| formula | space group | theory | cell volume per atom [A^3/atom] | experimental value |
|---|---|---|---|---|
| elemental silicon (Si) | C2/m, no. 12 | GFN1-xTB (tight binding) | 22.9 | Si (Fd-3m): volume 20.02 Å³/atom (298 K, diffraction) |
| InAlO3 | R32, no. 155 | DFT (PBE) | 10.9 | - |
| ordered CdS0.5Te0.375Se0.125 | P3m1, no. 156 | PET-OMAD-S (machine-learned potential) | 28.5 | - |
| Al2NP | P3m1 | DFT-LDA | 14.6 | - |
| ScInO3 | C2/m | MACE-MPA-0 (machine-learned potential) | 13.0 | - |
| SiSn | Cm | DFT (PBE) | 28.2 | - |
| orthorhombic nickel monogermanide | - | DFT-LDA | 12.7 | volume 13.40 Å³/atom (diffraction) |
| Ir4C | Pm-3m | DFT (PBE) | 13.5 | - |
| ordered Si0.25Ge0.75O2 | C2, no. 5 | DFT (PBEsol) | 14.6 | - |
| ordered Mg0.5Cd0.5ZnSnO4 | C2/m, no. 12 | DFT-LDA | 11.8 | - |
| CoPtNi | P4/nmm, no. 129 | EAM (force field) | 12.0 | - |
| La3ZnO4 | P-43m | DFT (r2SCAN) | 22.5 | - |
| ordered Mg0.25Cd0.25Zn0.25Hg0.25Te | Aem2, no. 39 | DFT (r2SCAN) | 33.1 | - |
| Ir2SbAsS2 | P2_1, no. 4 | DFT (PBEsol) | 17.2 | - |
| MgIn2As | Cm | PET-OMat-S (machine-learned potential) | 25.4 | - |
| face-centered cubic metallic lithium | - | MEAM (force field) | 21.3 | volume 21.35 Å³/atom (diffraction) |
| ordered BeBr1.5Cl0.5 | Cm, no. 8 | PET-OMAD-S+D3(BJ) (machine-learned potential) | 23.6 | - |
| tantalum(V) oxide (Ta2O5) | Pmmn, no. 59 | DFT (PBEsol) | 13.8 | Ta2O5 (Pmmm): volume 12.73 Å³/atom (diffraction) |
| ordered In0.25Ga0.25Al0.5N | P4mm, no. 99 | SevenNet-l3i5 (machine-learned potential) | 10.7 | - |
| CoFe3 | P4/mmm, no. 123 | DFT (PBEsol) | 11.0 | - |
| Hf2GeSi3 | C2 | PET-OMat-S (machine-learned potential) | 16.7 | - |
| Sb3As5O12 | P1, no. 1 | PBE+D3(BJ) | 16.5 | - |
| LiMg4B3N6 | Im-3m, no. 229 | DFT (PBEsol) | 10.3 | - |
| rock-salt indium(II) telluride | - | DFT (PBE) | 31.1 | volume 29.22 Å³/atom (diffraction) |